Simulation summary

PBE0 run on magnesium plumbide [Fm-3m, No. 225], at the r²SCAN equilibrium geometry finished: calculated E_gap = 0.79 eV
B3LYP run on BaCuTeF [P4/nmm] finished: calculated E_gap = 2.53 eV [measured: band gap = 2.3 eV]
r²SCAN-L run on Cu2MgSiS4 [Pmn21] finished: calculated E_gap = 1.98 eV [measured: band gap = 3.2 eV (powder, UV/Vis/NIR diffuse reflectance)]
r²SCANh run on Tl2TeBr6 [P4/mnc, No. 128], r2SCAN+rVV10 optimized structure finished: calculated E_gap = 2.69 eV [measured: optical gap = 2.06 eV (optical)]